RPBE gives the (10-10) facet of HfNi<sub>2</sub>Sb (P6<sub>3</sub>/mmc) (11.0 Å thick film) a work function of 3.18 eV.
vdW-DF-cx gives the (001) facet of PtNi<sub>2</sub> (P2/m) (12.5 Å thick film) a work function of 5.38 eV.
optB88-vdW gives neutral antisite antimony on the tellurium sublattice (SbTe) (next to 1 Bi and 2 Sb) in a sheet of BiSbSTe<sub>2</sub> (20-atom supercell) (remark: doubtful) a work function of 5.41 eV.
DFT (PBEsol) predicts that antimony on the hafnium site (SbHf) in a sheet of HfSe<sub>2</sub> (hafnium diselenide) (substituted fraction x = 1/12) has a work function of 5.66 eV.
DFT (PBE) predicts that the (110) facet of NiCuAl<sub>2</sub> (P4/mmm) (6.2 Å thick film) has a work function of 4.64 eV.
optB88-vdW predicts that the (100) facet of Ti<sub>5</sub>NbN<sub>6</sub> (C2/m) (9.0 Å thick film) has a work function of 3.53 eV.
DFT (PBE) predicts that a neutral In vacancy in a sheet of InGaSeTe (36-atom cell) (remark: doubtful) has a work function of 5.13 eV.
DFT-LDA gives the (0001) surface of rhombohedral Sb (R-3m) (7.4 Å film) (remark: doubtful) a work function of 4.52 eV. In experiments on Sb (R-3m), the work function is 4.55 eV (polycrystal, preferred literature value).
DFT (PBE) predicts that the (100) facet of NiAl<sub>5</sub> (C2/m) (13.3 Å thick film) has a work function of 4.11 eV.
DFT (PBEsol) predicts that the (101) facet of LaFe<sub>2</sub>P<sub>2</sub> (I4/mmm) (3.6 Å thick film) (remark: doubtful) has a work function of 4.55 eV.
DFT-LDA predicts that a neutral chlorine monovacancy (VCl) (next to 3 Cd) in a sheet of Cd<sub>2</sub>HgCl<sub>6</sub> (27-atom supercell) (remark: doubtful) has a work function of 5.32 eV.
DFT (PBE) gives the (10-10) surface of Ni2In3 (P-3m1) (3.8 Å film) a work function of 4.19 eV.
vdW-DF-cx predicts that the (010) facet of TiTaSi<sub>2</sub> (P-6m2) (8.7 Å thick film) has a work function of 3.29 eV.
DFT (PBE) predicts that the (111) facet of K2PtCl6-type Rb<sub>2</sub>WCl<sub>6</sub> (22.7 Å thick film) has a work function of 3.96 eV.
HSE06 hybrid DFT predicts that a sheet of SnGeTe3Se (remark: doubtful: this k-mesh is coarse for a metal) has a work function of 5.21 eV.
revPBE gives the (11-20) facet of Zr<sub>2</sub>Rh<sub>2</sub>BiSb (R3m) (6.8 Å thick film) a work function of 3.80 eV.
DFT (PBE) gives the (001) facet of Pt2Mo-type VNi<sub>2</sub> (Immm) (7.5 Å thick film) a work function of 4.92 eV.
r2SCAN meta-GGA predicts that the (010) surface of Pt4GeSi (C2/m) (4.0 Å film) has a work function of 5.34 eV.
DFT (PBE) predicts that a slab model of the (100) surface of TiGa<sub>3</sub> (approx. thickness 8 Å, Ge instead of the outermost Ga) has a work function of 4.07 eV.
DFT (PBE) gives a (0001) film of Mg3Au (about 13 Å thick, with Ag for the outermost Mg) a work function of 4.01 eV.
DFT (PBEsol) predicts that the (010) surface of Ta2NbCN2 (Amm2) (18.5 Å film) has a work function of 4.33 eV.
r2SCAN meta-GGA gives the (100) facet of TaMoC<sub>2</sub> (Imm2) (5.9 Å thick film) a work function of 4.11 eV.
DFT (PBE) gives the (010) facet of PdSe<sub>2</sub> (palladium diselenide) (Pa-3) (6.4 Å thick film) a work function of 5.03 eV. Experimentally, PdSe2 (puckered pentagonal layered, Pbca) has a work function of 4.88 eV (film, 20 layers, Kelvin probe force microscopy).
DFT (PBEsol) predicts that a (111) film of RuGe2 (about 14 Å thick, with Ir for the outermost Ge) has a work function of 5.64 eV.
WC predicts that the (110) facet of L10 iron platinum (7.6 Å thick film) has a work function of 4.86 eV.
DFT (PBE) gives the (10-10) facet of BaTaS<sub>3</sub> (P6<sub>3</sub>/mmc) (5.9 Å thick film) a work function of 2.83 eV.
DFT-LDA gives the (001) facet of Ru<sub>2</sub>GeSi (P2<sub>1</sub>) (4.8 Å thick film) a work function of 4.93 eV.
DFT (PBE) gives a (001) slab of tetragonal CuMgO₂ (I4₁/amd) (6.8 Å film) a work function of 4.49 eV.
PBE+D3(BJ) gives a 2D sheet of Hf<sub>2</sub>TiSe<sub>6</sub> (C2/m) (1L) (remark: doubtful) a work function of 5.24 eV.
r2SCAN meta-GGA predicts that the (010) facet of AgAl<sub>3</sub> (R-3m) (4.3 Å thick film) has a work function of 4.48 eV.
DFT (PBEsol) gives the (100) facet of ZrTiSi<sub>2</sub> (Pmn2<sub>1</sub>) (3.7 Å thick film) a work function of 4.08 eV.
DFT (PBEsol) predicts that a (0001) film of HfSn2 (about 13 Å thick, with Pb for the outermost Sn) has a work function of 3.83 eV.